- monoclinic Fe$_2$CoPt$_3$NiRh (space group Pm), SL with (m, n) = (2, 2): GGA-PBE crystal density 14.08 g/cc, mean distance to the closest neighbouring atom 2.621 Å, a 7.545 Å, b-axis lattice constant 3.777 Å, c-axis lattice parameter 7.595 Å, lattice angle β of the conventional cell 90.19 degrees
- tetragonal CsLuScCAs (space group P4mm), SL with (m, n) = (2, 2): GGA-PBEsol crystal density 4.834 g/cc, mean distance to the closest neighbouring atom 2.608 Å, a 4.505 Å, c-axis lattice parameter 29.78 Å, mean separation ⟨d⟩ between lutetium and its 2 closest neighbors 2.337 Å, mean separation ⟨d⟩ between scandium and its 2 closest neighbors 2.302 Å
- ZrTiSe2S2 (space group P3m1), 4 + 4 superlattice: PBE+D3(BJ) crystal density 4.734 g/cc, mean distance to the closest neighbouring atom 2.552 Å, a 3.556 Å, c-axis lattice parameter 23.13 Å, mean separation ⟨d⟩ between sulfur and its 3 closest neighbors 2.499 Å, mean separation ⟨d⟩ between selenium and its 3 closest neighbors 2.606 Å
- orthorhombic Ni$_4$PtGeSi$_2$ (space group Pmm2), SL with (m, n) = (1, 1): GGA-PBE crystal density 9.256 g/cc, mean distance to the closest neighbouring atom 2.378 Å, a 2.823 Å, b-axis lattice constant 6.719 Å, c-axis lattice parameter 5.285 Å, mean separation ⟨d⟩ between germanium and its 10 closest neighbors 2.632 Å
- tetragonal Mn$_2$Fe$_2$CoNi (space group P4mm), SL with (m, n) = (2, 2): GGA-PBEsol crystal density 8.398 g/cc, mean distance to the closest neighbouring atom 2.413 Å, a 2.780 Å, c-axis lattice parameter 17.36 Å, mean separation ⟨d⟩ between cobalt and its 8 closest neighbors 2.419 Å, mean separation ⟨d⟩ between nickel and its 8 closest neighbors 2.453 Å
- Cs2Pb2Br3Cl3 (space group R-3m), 2 + 2 superlattice: GGA-PBEsol crystal density 4.511 g/cc, mean distance to the closest neighbouring atom 3.083 Å, a 8.112 Å, c-axis lattice parameter 39.77 Å, mean separation ⟨d⟩ between chlorine and its 2 closest neighbors 2.811 Å, mean separation ⟨d⟩ between bromine and its 2 closest neighbors 2.929 Å
- orthorhombic HfPdCdZn (space group Pmmm): GGA-PBEsol crystal density 11.15 g/cc, mean distance to the closest neighbouring atom 2.793 Å, a 3.290 Å, b-axis lattice constant 4.515 Å, c-axis lattice parameter 4.639 Å, mean separation ⟨d⟩ between hafnium and its 12 closest neighbors 2.958 Å
- monoclinic Pt$_2$NiPdSi$_4$ (space group Pm), SL with (m, n) = (1, 1): GGA-PBE crystal density 9.541 g/cc, mean distance to the closest neighbouring atom 2.392 Å, a 5.508 Å, b-axis lattice constant 3.534 Å, c-axis lattice parameter 5.969 Å, lattice angle β of the conventional cell 90.26 degrees
- trigonal SnPbSSe (space group P3m1), SL with (m, n) = (4, 4): GGA-PBEsol crystal density 6.773 g/cc, mean distance to the closest neighbouring atom 2.858 Å, a 4.069 Å, c-axis lattice parameter 29.89 Å, mean separation ⟨d⟩ between lead and its 6 closest neighbors 3.035 Å, mean separation ⟨d⟩ between tin and its 6 closest neighbors 2.980 Å
- ZrNbCN (space group P4/mmm), 1 + 1 superlattice: GGA-PBE crystal density 7.435 g/cc, mean distance to the closest neighbouring atom 2.262 Å, a 3.199 Å, c-axis lattice parameter 4.586 Å, mean separation ⟨d⟩ between nitrogen and its 6 closest neighbors 2.272 Å, mean separation ⟨d⟩ between carbon and its 6 closest neighbors 2.272 Å
- Ti2MoWCN (space group Imm2, no. 44), 1:1 superlattice: r²SCAN crystal density 8.833 g/cc, mean distance to the closest neighbouring atom 2.046 Å, a 4.169 Å, b-axis lattice constant 4.299 Å, c-axis lattice parameter 8.425 Å, mean separation ⟨d⟩ between molybdenum and its 3 closest neighbors 2.122 Å
- HfSn3Se4S4 (space group R-3m), 2 + 2 superlattice: r²SCAN crystal density 5.347 g/cc, mean distance to the closest neighbouring atom 2.624 Å, a 7.571 Å, c-axis lattice parameter 36.74 Å, mean separation ⟨d⟩ between sulfur and its 3 closest neighbors 2.591 Å, mean separation ⟨d⟩ between selenium and its 3 closest neighbors 2.701 Å
- trigonal CoPtNi (space group P3m1): GGA-PBEsol crystal density 14.06 g/cc, mean distance to the closest neighbouring atom 2.485 Å, a 2.623 Å, c-axis lattice parameter 6.199 Å, mean separation ⟨d⟩ between platinum and its 12 closest neighbors 2.630 Å
- PdPtBiSn (space group P-6m2), 4 + 4 superlattice: GGA-PBE crystal density 11.79 g/cc, mean distance to the closest neighbouring atom 2.791 Å, a 4.266 Å, c-axis lattice parameter 22.50 Å, mean separation ⟨d⟩ between palladium and its 8 closest neighbors 2.835 Å, mean separation ⟨d⟩ between platinum and its 8 closest neighbors 2.826 Å
- Mn2FeCoPt2Ni2 (space group P4mm), 1 + 1 superlattice: GGA-PBEsol crystal density 12.21 g/cc, mean distance to the closest neighbouring atom 2.517 Å, a 2.662 Å, c-axis lattice parameter 14.05 Å, mean separation ⟨d⟩ between iron and its 12 closest neighbors 2.595 Å, mean separation ⟨d⟩ between cobalt and its 12 closest neighbors 2.575 Å
- orthorhombic ZrSnSi$_4$C$_2$Ge$_4$ (space group Pmm2), SL with (m, n) = (1, 1): GGA-PBEsol crystal density 4.704 g/cc, mean distance to the closest neighbouring atom 2.187 Å, a 3.290 Å, b-axis lattice constant 3.897 Å, c-axis lattice parameter 17.54 Å, mean separation ⟨d⟩ between tin and its 2 closest neighbors 2.255 Å
- SnGe3Te2Se2 (space group Pm): rev-vdW-DF2 crystal density 5.733 g/cc, mean distance to the closest neighbouring atom 2.685 Å, a 4.639 Å, b-axis lattice constant 4.089 Å, c-axis lattice parameter 11.45 Å, lattice angle β of the conventional cell 90.12 degrees
- monoclinic Mg$_2$Zn$_2$S$_3$Se (space group Cm), SL with (m, n) = (4, 4): r²SCAN crystal density 3.374 g/cc, mean distance to the closest neighbouring atom 2.391 Å, a 13.08 Å, b-axis lattice constant 3.943 Å, c-axis lattice parameter 13.73 Å, lattice angle β of the conventional cell 99.86 degrees
- hexagonal EuTl$_2$ (space group P6$_3$/mmc): GGA-PBEsol crystal density 10.89 g/cc, mean distance to the closest neighbouring atom 3.100 Å, a 5.038 Å, c-axis lattice parameter 7.781 Å, mean separation ⟨d⟩ between europium and its 14 closest neighbors 3.566 Å [measured: a = 5.035, c = 7.964 Å (powder, diffraction)]
- monoclinic Zr$_2$S$_2$SeTe (space group Cm): r2SCAN+D3(BJ) crystal density 4.878 g/cc, mean distance to the closest neighbouring atom 2.638 Å, a 25.96 Å, b-axis lattice constant 3.748 Å, c-axis lattice parameter 6.526 Å, lattice angle β of the conventional cell 103.7 degrees
- tetragonal CdZnSeS (space group P$\bar{4}$m2), SL with (m, n) = (4, 4): GGA-PBE crystal density 4.861 g/cc, mean distance to the closest neighbouring atom 2.478 Å, a 4.099 Å, c-axis lattice parameter 23.49 Å, mean separation ⟨d⟩ between selenium and its 4 closest neighbors 2.569 Å, mean separation ⟨d⟩ between sulfur and its 4 closest neighbors 2.480 Å
- tetragonal Ti$_2$TaNbRu$_4$ (space group P4/mmm), SL with (m, n) = (2, 2): GGA-PBEsol crystal density 10.88 g/cc, mean distance to the closest neighbouring atom 2.649 Å
- hexagonal BaSrPt$_2$As$_2$ (space group P$\bar{6}$m2), SL with (m, n) = (2, 2): DFT-LDA crystal density 8.914 g/cc, mean distance to the closest neighbouring atom 2.743 Å, a 4.241 Å, c-axis lattice parameter 18.29 Å, mean separation ⟨d⟩ between strontium and its 12 closest neighbors 3.283 Å, mean separation ⟨d⟩ between barium and its 12 closest neighbors 3.419 Å
- TiSnS2TeSe (space group P3m1), 1 + 1 superlattice: PBE+D3(BJ) crystal density 5.250 g/cc, mean distance to the closest neighbouring atom 2.580 Å, a 3.649 Å, c-axis lattice parameter 11.99 Å, mean separation ⟨d⟩ between selenium and its 3 closest neighbors 2.670 Å, mean separation ⟨d⟩ between tellurium and its 3 closest neighbors 2.807 Å
- trigonal Ag$_2$Cu$_4$SnAu (space group P3m1), SL with (m, n) = (1, 1): GGA-PBEsol crystal density 10.59 g/cc, mean distance to the closest neighbouring atom 2.593 Å, a 2.874 Å, c-axis lattice parameter 17.21 Å, mean separation ⟨d⟩ between gold and its 12 closest neighbors 2.836 Å, mean separation ⟨d⟩ between tin and its 12 closest neighbors 2.903 Å
- monoclinic NbWS$_2$Se$_2$ (space group Pm): r2SCAN+D3(BJ) crystal density 6.909 g/cc, mean distance to the closest neighbouring atom 2.459 Å, a 5.749 Å, b-axis lattice constant 3.320 Å, c-axis lattice parameter 6.522 Å, lattice angle β of the conventional cell 105.6 degrees
- monoclinic Si$_4$C$_2$SnGe (space group Pm), SL with (m, n) = (2, 2): GGA-PBE crystal density 3.992 g/cc, mean distance to the closest neighbouring atom 2.058 Å, a 7.285 Å, b-axis lattice constant 3.640 Å, c-axis lattice parameter 10.28 Å, lattice angle β of the conventional cell 90.03 degrees